Simulation summary

- hexagonal BiTeCl in P63mc, no. 186, +1.5% uniaxial strain along [0001]: LDA lowest optical phonon at the zone centre (negative if imaginary) 20.69 cm⁻¹
- cubic SrZrO3 in Pm-3m, at 5 GPa, started as Pm-3m: r2SCANh theoretical smallest direct gap 5.134 eV
- tetragonal NiAg2Cu4 in I4mm, no. 107, -3% biaxial strain in the (001) plane: PBEsol lattice constant a 2.679 Å, lattice constant c 24.60 Å, density 9.948 g/cm³, mean distance to the nearest neighbour 2.517 Å, shortest distance from Ni to its first shell of neighbours 2.435 Å, longest distance from Ni to its first shell of neighbours 2.435 Å
- hexagonal AlBN2 in P-6m2, no. 187, at 6 GPa: rVV10 hole mass (harmonic mean over directions) 1.730 m_e
- tetragonal PbSnO2 in P4mm, no. 99, +3.6% biaxial strain in the (001) plane, other dimensions held: rev-vdW-DF2 lowest optical phonon at the zone centre (negative if imaginary) 89.32 cm⁻¹
- trigonal InAl2P3 in P3m1, no. 156: HSE06 theoretical smallest direct gap 2.747 eV
- monoclinic NaBiO2 in C2/c, no. 15: PBE density 6.789 g/cm³, mean distance to the nearest neighbour 2.213 Å, lattice constant a 7.370 Å, lattice constant b 7.336 Å, lattice constant c 5.979 Å, β of the conventional cell 127.0 ° [observed: a = 7.392, b = 7.255, c = 5.882 Å (diffraction, on the paper's own axes)]
- orthorhombic K2CoGe2O6 in C2221, no. 20: PBE+U net moment 0.3 μB per atom
- trigonal K2Mn2Sn2O7 in P-31m, no. 162: PBE+U energy of formation -1.9 eV per atom
- VSe in P63/mmc: PBE (remark: not the ground state) Drude plasma energy (along c) 4.818 eV, resistivity times mean free path, ρλ (mean over directions) 17.29 10⁻¹⁶ Ω m², resistivity times mean free path, ρλ (in the basal plane) 38.27 10⁻¹⁶ Ω m², resistivity times mean free path, ρλ (along c) 8.247 10⁻¹⁶ Ω m²
- rhombohedral ZnZrO3 in R3c, no. 161: PBE mean electron mass 0.48 electron masses
- rhombohedral BiGaO3 in R-3, no. 148: PBEsol volume 14 Å³ per atom